Crystal, Space group, Case, Theory, Remark, Result, expt.
TiW5Si4, "P4/mmm, #123", -, r2SCAN+D3(BJ)-ATM, -, volume 14.3 Å^3/atom, -
NiInSn, "Ima2, #46", on the lattice of AgInSn, r²SCAN, without LO-TO splitting, highest phonon wavenumber at q = 0 (without LO–TO splitting) 110 cm-1, -
Lu2TiNbGe2, "P-4m2, #115", -, HSE, -, elastic stiffness constant C33 208.5 GPa; elastic stiffness constant C44 71.15 GPa; νH 0.241; polycrystalline P-wave velocity 4.735 km s⁻¹; aggregate shear-wave velocity VS 2.767 km s⁻¹; ΘD (elastic) 335.7 K, -
wurtzite InN, P63mc, +1.5% shear strain between [1-100] and [0001], PBEsol on HSE06 bands+SOC, -, "hole mobility at 300 K averaged over x, y and z 63.14 cm² V⁻¹ s⁻¹", "unstrained InN (wurtzite, P63mc): hole mobility = 30 cm²/(V s) (300 K)"
Y2In2GaN5, R-3m, -, GGA-PBEsol, -, low-frequency dielectric constant 45.9, -
SrMgPdGe2, "I-4m2, #119", +3% shear strain between [100] and [001], HSE, -, calculated bandgap energy 0.00 eV, -
CsNbO3, "P4mm, #99", -, AM05, -, formation energy per atom -2.42 eV/atom, -
LiSrP, "P-6m2, #187", "+2.4% biaxial strain in the (11-20) plane, other dimensions held", SG4, -, lowest zone-centre optic mode frequency (negative when imaginary) 111.4 cm-1, -
KAlSbH, "R3m, #160", -2% biaxial strain in the (0001) plane, M06-2X, -, calculated bandgap energy 3.94 eV, -
SrCaNI, "P-3m1, #164", -1% biaxial strain in the (0001) plane, r²SCAN, -, lowest zone-centre optic mode frequency (negative when imaginary) 49.39 cm-1; direction-averaged optical dielectric constant 5.130; long-wavelength index of refraction (isotropic average) 2.265; linear birefringence (e-ray index minus o-ray index) 0.010, -
Zr3HfSi4, "Pm, #6", -, MACE-MPA-0 (machine-learned potential), without LO-TO splitting, highest phonon wavenumber at q = 0 (without LO–TO splitting) 350 cm-1, -
CaO2, C2/c, +3% uniaxial strain along [010], HSE, -, calculated lowest direct band-gap energy E_dir 5.350 eV, -
CoP2O6, P-31m, on the lattice of CoAs2O6, r²SCAN, -, ⟨dNN⟩ 1.820 Å; mean P-site bond distance (CN = 6) 1.769 Å, -
Ti4Al, "I4/m, #87", -, GGA-PBEsol, -, c-axis resistivity–mean free path product 12.66 10⁻¹⁶ Ω m², -
anti-CdI2-type Ti2O, -, "+2% uniaxial strain along [1-100], other dimensions held", HSE, -, lowest zone-centre optic mode frequency (negative when imaginary) 171.3 cm-1, -
HfIrCuIn, F-43m, -, rMS-RPBEl, -, DOS within ~0.2 eV of EF 0.577 states/eV per atom; average vF 4.569 10⁵ m/s, -
PtTeF2, "P21/m, #11", -, rVV10, without LO-TO splitting, highest phonon wavenumber at q = 0 (without LO–TO splitting) 355 cm-1, -
GeSi8C, "R3m, #160", at 8 GPa, r²SCAN, -, volumetric change -6.699 %, -
davemaoite (CaSiO3), "Pm-3m, #221", "+4.5% biaxial strain in the (110) plane, other dimensions held", HSE, -, calculated bandgap energy 4.36 eV, -
Ba2AgAuP2, "P-6m2, #187", -, PET-OMat-S (machine-learned potential), -, volume 26.5 Å^3/atom, -
HgMnSeTe, "P3m1, #156", -, HISS, not the ground state, maximum site-projected spin moment 4.622 Bohr magnetons, -
MoO3, "R-3c, #167", -, MS-PBEl, -, calculated bandgap energy 0.55 eV, "MoO3 (orthorhombic layered, Pnma): band gap = 3.0 eV"
Ni5AuSn6, "R-3, #148", at 12 GPa, TM, -, volume 16.2 Å^3/atom, -
Sn2Ge2SSe3, "R3m, #160", -1.5% uniaxial strain along [11-20], HSE, -, calculated bandgap energy 0.25 eV, -